Computed values

When PtS [P42/mmc] (-2% biaxial strain in the (001) plane) is calculated with GFN1-xTB (tight binding) (remark: doubtful: it relaxed to a cell whose proportions differ from the given one's by over 8%; without LO-TO splitting), the highest phonon wavenumber at q = 0 (without LO–TO splitting) is 364 cm^-1.
Experiment gives Mg (P63/mmc) a highest zone-centre phonon of 7.23 THz (hcp, 290 K, Γ3+ mode, from force-constant fit to measured phonon data). We ran DFT-r2SCAN on hcp Mg (remark: without LO-TO splitting) and found that its highest phonon wavenumber at q = 0 (without LO–TO splitting) is 266 cm^-1.
When KZnSb [P6_3mc] is calculated with DFT-PBEsol (remark: without LO-TO splitting), the highest phonon wavenumber at q = 0 (without LO–TO splitting) is 204 cm^-1.
In experiments on AlN (F-43m), the highest zone-centre phonon is 646 cm⁻¹ (film, infrared spectroscopic ellipsometry). When 2H-AlN (+1% [11-20] uniaxial strain) is calculated with MEAM (force field) (remark: without LO-TO splitting), the highest phonon wavenumber at q = 0 (without LO–TO splitting) is 803 cm^-1.
We ran PET-OMat-S (machine-learned potential) on Re3Mn3In2C2 [Pmmm] (remark: not the ground state; without LO-TO splitting) and found that its highest phonon wavenumber at q = 0 (without LO–TO splitting) is 794 cm^-1.
When Na2FeO4 [Cmcm] ((001) biaxial strain, ε = -2.4%) is calculated with DFT-PBE (remark: without LO-TO splitting), the highest phonon wavenumber at q = 0 (without LO–TO splitting) is 884 cm^-1.
We ran PET-OMat-S (machine-learned potential) on NbCr4MoC6 [P-6m2] (remark: without LO-TO splitting) and found that its highest phonon wavenumber at q = 0 (without LO–TO splitting) is 727 cm^-1.
We ran DFT-r2SCAN on L21 Ni2FeSi (remark: without LO-TO splitting) and found that its highest phonon wavenumber at q = 0 (without LO–TO splitting) is 294 cm^-1.
We ran DFT-PBEsol on HfZrN2 [P4/mmm] (remark: without LO-TO splitting) and found that its highest phonon wavenumber at q = 0 (without LO–TO splitting) is 526 cm^-1.
When Ge (Fd-3m) is measured, the highest zone-centre phonon is 301 cm⁻¹ (Raman spectroscopy). We ran DFT-PBE on alpha-Ge (remark: without LO-TO splitting) and found that its highest phonon wavenumber at q = 0 (without LO–TO splitting) is 276 cm^-1.
When SnSi2 [I-4m2] (-0.8% biaxial strain in the (110) plane) is calculated with DFT-PBEsol (remark: without LO-TO splitting), the highest phonon wavenumber at q = 0 (without LO–TO splitting) is 435 cm^-1.
We ran DFT-PBE on Al2AsSb [P-4m2] (-2% [110] uniaxial strain) (remark: without LO-TO splitting) and found that its highest phonon wavenumber at q = 0 (without LO–TO splitting) is 354 cm^-1.
When NbWS4 [Cm] is calculated with GFN1-xTB (tight binding) (remark: without LO-TO splitting), the highest phonon wavenumber at q = 0 (without LO–TO splitting) is 401 cm^-1.
When HgZnSeTe [R3m] is calculated with SevenNet-l3i5+D3(BJ) (machine-learned potential) (remark: without LO-TO splitting), the highest phonon wavenumber at q = 0 (without LO–TO splitting) is 200 cm^-1.
When LiPdAl2 [Fm-3m] is calculated with DFT-PBEsol (remark: without LO-TO splitting), the highest phonon wavenumber at q = 0 (without LO–TO splitting) is 434 cm^-1.
When CuCl (F-43m) is measured, the highest zone-centre phonon is 173 cm⁻¹ (single crystal, 80 K, Raman). When CuCl [Fm-3m] is calculated with GFN1-xTB (tight binding) (remark: without LO-TO splitting), the highest phonon wavenumber at q = 0 (without LO–TO splitting) is 161 cm^-1.
We ran DFT-PBE on ZrVSi2 [Pmmm] (remark: without LO-TO splitting) and found that its highest phonon wavenumber at q = 0 (without LO–TO splitting) is 400 cm^-1.
We ran DFT-PBEsol on Al3P2As [P3m1] (remark: without LO-TO splitting) and found that its highest phonon wavenumber at q = 0 (without LO–TO splitting) is 434 cm^-1.
In the lab, unstrained SnO2 (rutile, P42/mnm) shows a highest zone-centre phonon of 779.2 cm⁻¹ (powder, Raman). When rutile SnO2 (+2% biaxial (001) strain at constant perpendicular cell length) is calculated with DFT-PBEsol (remark: without LO-TO splitting), the highest phonon wavenumber at q = 0 (without LO–TO splitting) is 689 cm^-1.
In the lab, PbS (Fm-3m) shows a highest zone-centre phonon of 65.04 cm⁻¹ (300 K, zone-centre TO phonon). When galena (PbS) [Fm-3m] is calculated with PET-OMAD-S (machine-learned potential) (remark: without LO-TO splitting), the highest phonon wavenumber at q = 0 (without LO–TO splitting) is 71 cm^-1.
We ran MACE-MPA-0 (machine-learned potential) on InAlO3 [C2/m] (remark: without LO-TO splitting) and found that its highest phonon wavenumber at q = 0 (without LO–TO splitting) is 752 cm^-1.
When Al2PAs [Pm] is calculated with DFT-PBEsol (remark: without LO-TO splitting), the highest phonon wavenumber at q = 0 (without LO–TO splitting) is 428 cm^-1.
When ScGaSb2 [P3m1] is calculated with PET-OMAD-S+D3(BJ) (machine-learned potential) (remark: without LO-TO splitting), the highest phonon wavenumber at q = 0 (without LO–TO splitting) is 272 cm^-1.
In the lab, unstrained InVO4 (Cmcm) shows a highest zone-centre phonon of 918 cm⁻¹ (Raman). We ran DFT-PBEsol on InVO4 [I41/a] (on the lattice of YVO4) (remark: without LO-TO splitting) and found that its highest phonon wavenumber at q = 0 (without LO–TO splitting) is 776 cm^-1.
We ran rigid-ion Morse (force field) on MgZn3O4 [C2/m] (remark: without LO-TO splitting) and found that its highest phonon wavenumber at q = 0 (without LO–TO splitting) is 715 cm^-1.
We ran MACE-MPA-0 (machine-learned potential) on Ge2Bi2Te5 [Cm] (remark: without LO-TO splitting) and found that its highest phonon wavenumber at q = 0 (without LO–TO splitting) is 156 cm^-1.
When ZrPtS4 [P2/m] ((100) biaxial strain, ε = +1.6%) is calculated with PBE+D3(BJ) (remark: without LO-TO splitting), the highest phonon wavenumber at q = 0 (without LO–TO splitting) is 335 cm^-1.
We ran PET-OMat-S (machine-learned potential) on ScNbO4 [P-4m2] (at 6 GPa) (remark: without LO-TO splitting) and found that its highest phonon wavenumber at q = 0 (without LO–TO splitting) is 654 cm^-1.
We ran rigid-ion Morse (force field) on BaSc2TiO6 [R32] (remark: without LO-TO splitting) and found that its highest phonon wavenumber at q = 0 (without LO–TO splitting) is 862 cm^-1.
When NaCl (Fm-3m) is measured, the highest zone-centre phonon is 164 cm⁻¹ (film, far-infrared transmission). We ran DFT (LDA) on rock-salt NaCl [Fm-3m] (+2% uniaxial strain along [001], other dimensions held) (remark: doubtful; without LO-TO splitting) and found that its highest phonon wavenumber at q = 0 (without LO–TO splitting) is 201 cm^-1.
We ran SevenNet-0 (machine-learned potential) on LiY3Pd2Zn2 [R-3m] (remark: without LO-TO splitting) and found that its highest phonon wavenumber at q = 0 (without LO–TO splitting) is 328 cm^-1.
We ran MACE-MPA-0 (machine-learned potential) on Ca6CP2Te [P4/mmm] (remark: without LO-TO splitting) and found that its highest phonon wavenumber at q = 0 (without LO–TO splitting) is 359 cm^-1.